First-principles data

When LaPdZn4Ge2 (No. 123) is calculated with r²SCAN, the magnetic moment per atom is 0.00 μ_B/atom.

When PdAl (P213) is calculated with r²SCAN, the cell volume per atom is 14.4 Å³ per atom.

We ran r²SCAN on FeCr3S6 (No. 11) and found that its highest magnetic moment on any atom is 3.39 Bohr magnetons, its saturation magnetization is 0.25 T and its E(lowest non-FM order) − E(FM) is -106 meV per magnetic atom.

When Sr2CrVO6 (No. 123) is calculated with r2SCAN+U, the calculated density is 5.49 g/cm3, the energy relative to competing phases is 79 meV per atom and the DOS at the Fermi level is 0.16 per eV per atom.

We ran r²SCAN on Ca3ZnS3Br2 (No. 156) and found that its cell volume per atom is 25.8 Å³ per atom.

When CaFe3O5 (No. 63) is calculated with r²SCAN, the cell volume per atom is 10.5 Å³ per atom. In experiments on it, the volume is 10.62 Å³/atom (diffraction).

When Mg4Ir4SiC (No. 5) (without spin polarization) is calculated with r²SCAN, the K0 is 134 GPa.

When Li3MnFe2F12 (No. 18) is calculated with r2SCAN+U (remark: the magnetic order is undecided), the magnetic moment per atom is 0.22 μ_B/atom.